TM run on cubic PdPtHfAl (F-43m, cubic) finished: near-Fermi-level density of states (DOS, window half-width ≈ 0.2 eV) = 0.543 states/eV per atom, Fermi velocity averaged over the Fermi surface = 4.916 10⁵ m/s
DFT-HSE06 run on tetragonal Hf2Te (I4/mmm, tetragonal) finished: near-Fermi-level density of states (DOS, window half-width ≈ 0.2 eV) = 0.545 states/eV per atom, Fermi velocity averaged over the Fermi surface = 6.109 10⁵ m/s
DFT-PBEsol run on tetragonal RhTa5 (P4/mmm, tetragonal), biaxially strained by +1% in the (001) plane finished: near-Fermi-level density of states (DOS, window half-width ≈ 0.2 eV) = 0.810 states/eV per atom, elastic strain energy = 3.175 meV atom⁻¹, avg. in-plane stress (+ = tension) = 3.042 GPa
DFT-r2SCAN run on Ti2Pt3 (I4/mmm) finished: near-Fermi-level density of states (DOS, window half-width ≈ 0.2 eV) = 0.879 states/eV per atom, G_H = 75.57 GPa, VRH Young's modulus = 203.0 GPa, c11 = 305.3 GPa, c12 = 150.3 GPa, c13 = 171.8 GPa
rev-vdW-DF2 run on PbZn4SeTe4 (I4/mmm) finished: near-Fermi-level density of states (DOS, window half-width ≈ 0.2 eV) = 0.438 states/eV per atom
DFT-HSE06 run on trigonal Pd2ZrP2 (P-3m1, trigonal) finished: near-Fermi-level density of states (DOS, window half-width ≈ 0.2 eV) = 0.526 states/eV per atom, G_H = 58.45 GPa, VRH Young's modulus = 156.1 GPa, c11 = 226.6 GPa, c12 = 101.3 GPa, c13 = 137.8 GPa
MS-PBEl run on IrGe2 (P6/mmm) finished: near-Fermi-level density of states (DOS, window half-width ≈ 0.2 eV) = 0.794 states/eV per atom, relative energy E_rel (reference: Fm-3m structure) = 807.5 meV atom⁻¹
SOGGA run on orthorhombic Cu2Nb (Immm, orthorhombic), in the unit cell of NbNi2 finished: near-Fermi-level density of states (DOS, window half-width ≈ 0.2 eV) = 0.623 states/eV per atom, Fermi velocity averaged over the Fermi surface = 3.791 10⁵ m/s
DFT-r2SCAN run on InNi2Si2 (I4/mmm) finished: near-Fermi-level density of states (DOS, window half-width ≈ 0.2 eV) = 0.457 states/eV per atom, direction-averaged Drude plasma frequency = 6.476 eV, bare in-plane plasma frequency ω_p,ab = 6.516 eV, intraband plasma energy for polarisation parallel to the c axis = 6.395 eV, (ρλ)_avg over directions = 8.702 10⁻¹⁶ Ω m², in-plane ρλ product = 8.495 10⁻¹⁶ Ω m²
AM05 run on tetragonal WTi2Si2 (P4/mbm, tetragonal) finished: near-Fermi-level density of states (DOS, window half-width ≈ 0.2 eV) = 0.404 states/eV per atom
DFT-PBEsol run on cubic ZnPdZrMg (F-43m, cubic) finished: near-Fermi-level density of states (DOS, window half-width ≈ 0.2 eV) = 0.500 states/eV per atom, Fermi velocity averaged over the Fermi surface = 3.851 10⁵ m/s, G_H = 45.01 GPa, VRH Young's modulus = 119.4 GPa, c11 = 147.9 GPa, c12 = 97.54 GPa
DFT-r2SCAN run on hexagonal Zn4AuHf (P6/mmm, hexagonal) finished: near-Fermi-level density of states (DOS, window half-width ≈ 0.2 eV) = 0.341 states/eV per atom, direction-averaged Drude plasma frequency = 5.826 eV, bare in-plane plasma frequency ω_p,ab = 5.214 eV, intraband plasma energy for polarisation parallel to the c axis = 6.889 eV, (ρλ)_avg over directions = 11.60 10⁻¹⁶ Ω m², in-plane ρλ product = 13.73 10⁻¹⁶ Ω m²
WC run on Mn3Pt (Pm-3m) finished: near-Fermi-level density of states (DOS, window half-width ≈ 0.2 eV) = 1.180 states/eV per atom, Fermi velocity averaged over the Fermi surface = 3.534 10⁵ m/s, electron spin polarization in an energy window around E_F = 15.49 %, maximum site-projected spin moment = 0.571 μB [expt.: ordered moment = 3 μB (for Mn, give or take 0.3, at 77 K, by neutron diffraction, on a powder)]
DFT-HSE06 run on Pb2CuS3 (Immm) finished: near-Fermi-level density of states (DOS, window half-width ≈ 0.2 eV) = 0.104 states/eV per atom, G_H = 25.24 GPa, VRH Young's modulus = 66.05 GPa, Poisson's ratio (Voigt–Reuss–Hill average) = 0.308, longitudinal sound velocity v_l (polycrystalline) = 3.636 km s⁻¹, shear sound speed (polycrystalline) = 1.914 km s⁻¹
DFT (LDA) run on tetragonal SnIn (P4/mmm, tetragonal), -2% uniaxial strain parallel to [100] finished: near-Fermi-level density of states (DOS, window half-width ≈ 0.2 eV) = 0.496 states/eV per atom, Fermi velocity averaged over the Fermi surface = 11.20 10⁵ m/s
DFT-r2SCAN run on orthorhombic BiAu2In (Pmmn, orthorhombic) finished: near-Fermi-level density of states (DOS, window half-width ≈ 0.2 eV) = 0.377 states/eV per atom, G_H = 18.08 GPa, VRH Young's modulus = 50.63 GPa, Poisson's ratio (Voigt–Reuss–Hill average) = 0.400, longitudinal sound velocity v_l (polycrystalline) = 2.962 km s⁻¹, shear sound speed (polycrystalline) = 1.208 km s⁻¹
optPBE-vdW run on tetragonal Si3CGe2 (I-4m2, tetragonal), -2.4% uniaxial strain parallel to [110] finished: near-Fermi-level density of states (DOS, window half-width ≈ 0.2 eV) = 0.060 states/eV per atom, elastic strain energy = 4.256 meV atom⁻¹, axial stress under uniaxial loading (tensile positive) = -3.115 GPa
DFT (LDA) run on tetragonal InTa2 (I4/mmm, tetragonal), in the unit cell of V2In finished: near-Fermi-level density of states (DOS, window half-width ≈ 0.2 eV) = 0.633 states/eV per atom, Fermi velocity averaged over the Fermi surface = 4.196 10⁵ m/s
optB88-vdW run on orthorhombic Ga2Ag3Ca (Cmmm, orthorhombic), biaxially strained by +1% in the (001) plane finished: near-Fermi-level density of states (DOS, window half-width ≈ 0.2 eV) = 0.362 states/eV per atom
DFT-HSE06 run on tetragonal Zn6CuMn (P4/mmm, tetragonal), biaxially strained by -2% in the (001) plane finished: near-Fermi-level density of states (DOS, window half-width ≈ 0.2 eV) = 0.253 states/eV per atom, electron spin polarization in an energy window around E_F = -18.67 %, maximum site-projected spin moment = 4.193 μB, elastic strain energy = 1.681 meV atom⁻¹, avg. in-plane stress (+ = tension) = -0.613 GPa
PBEsol+SOC run on Gd3ScO (Pm-3m), at 4.5 GPa (remark: not the ground state) finished: near-Fermi-level density of states (DOS, window half-width ≈ 0.2 eV) = 0.933 states/eV per atom, maximum site-projected spin moment = 6.803 μB, maximum absolute m_orb over all atomic sites = 0.048 μB
AM05 run on tetragonal Al2GaTi (I4/mmm, tetragonal) finished: near-Fermi-level density of states (DOS, window half-width ≈ 0.2 eV) = 0.397 states/eV per atom, Fermi velocity averaged over the Fermi surface = 5.166 10⁵ m/s
DFT-r2SCAN run on ZrV4W (F-43m), at 6 GPa finished: near-Fermi-level density of states (DOS, window half-width ≈ 0.2 eV) = 1.381 states/eV per atom
LAK run on orthorhombic PtMo (Pmma, orthorhombic), -1% uniaxial strain parallel to [001] finished: near-Fermi-level density of states (DOS, window half-width ≈ 0.2 eV) = 0.613 states/eV per atom, Fermi velocity averaged over the Fermi surface = 4.231 10⁵ m/s, elastic strain energy = 2.079 meV atom⁻¹, axial stress under uniaxial loading (tensile positive) = -4.028 GPa
r2SCAN+SOC run on tetragonal SnTlMn (I4mm, tetragonal) finished: near-Fermi-level density of states (DOS, window half-width ≈ 0.2 eV) = 0.578 states/eV per atom, maximum site-projected spin moment = 3.913 μB, maximum absolute m_orb over all atomic sites = 0.008 μB
DFT-r2SCAN run on tetragonal AlMoV4 (P4/mmm, tetragonal) finished: near-Fermi-level density of states (DOS, window half-width ≈ 0.2 eV) = 0.777 states/eV per atom
DFT-r2SCAN run on rhombohedral PtMg2Sr (R3m, rhombohedral) finished: near-Fermi-level density of states (DOS, window half-width ≈ 0.2 eV) = 0.533 states/eV per atom, Fermi velocity averaged over the Fermi surface = 6.020 10⁵ m/s, direction-averaged Drude plasma frequency = 4.966 eV, bare in-plane plasma frequency ω_p,ab = 5.425 eV, intraband plasma energy for polarisation parallel to the c axis = 3.890 eV, (ρλ)_avg over directions = 14.60 10⁻¹⁶ Ω m²
DFT-r2SCAN run on tetragonal Ni5SiAs (P4/mmm, tetragonal), +1% uniaxial strain parallel to [001] finished: near-Fermi-level density of states (DOS, window half-width ≈ 0.2 eV) = 0.531 states/eV per atom, elastic strain energy = 0.273 meV atom⁻¹, axial stress under uniaxial loading (tensile positive) = 0.889 GPa
optB88-vdW run on tetragonal InPt2Mg (I4/mmm, tetragonal) finished: near-Fermi-level density of states (DOS, window half-width ≈ 0.2 eV) = 0.363 states/eV per atom, Fermi velocity averaged over the Fermi surface = 7.525 10⁵ m/s, G_H = 49.62 GPa, VRH Young's modulus = 133.7 GPa, c11 = 198.2 GPa, c12 = 98.55 GPa
DFT-HSE06 run on trigonal PbSn2Si (P3m1, trigonal), in the unit cell of Sn2GeSi finished: near-Fermi-level density of states (DOS, window half-width ≈ 0.2 eV) = 0.122 states/eV per atom
PBEsol+SOC run on tetragonal CuRh2Ti (P4/mmm, tetragonal) finished: near-Fermi-level density of states (DOS, window half-width ≈ 0.2 eV) = 0.932 states/eV per atom, Fermi velocity averaged over the Fermi surface = 2.653 10⁵ m/s
DFT-PBEsol run on cubic Ag (Fm-3m, cubic), +0.8% uniaxial strain parallel to [111] finished: near-Fermi-level density of states (DOS, window half-width ≈ 0.2 eV) = 0.263 states/eV per atom, Fermi velocity averaged over the Fermi surface = 14.17 10⁵ m/s, direction-averaged Drude plasma frequency = 9.172 eV, bare in-plane plasma frequency ω_p,ab = 9.183 eV, intraband plasma energy for polarisation parallel to the c axis = 9.151 eV, (ρλ)_avg over directions = 8.407 10⁻¹⁶ Ω m² [expt.: unstrained Ag (Fm-3m): plasma energy = 9.1 eV (Drude model parameter), plasma energy = 9.12 eV (Drude model), plasma energy = 9 eV (approximate, Drude plasma energy)]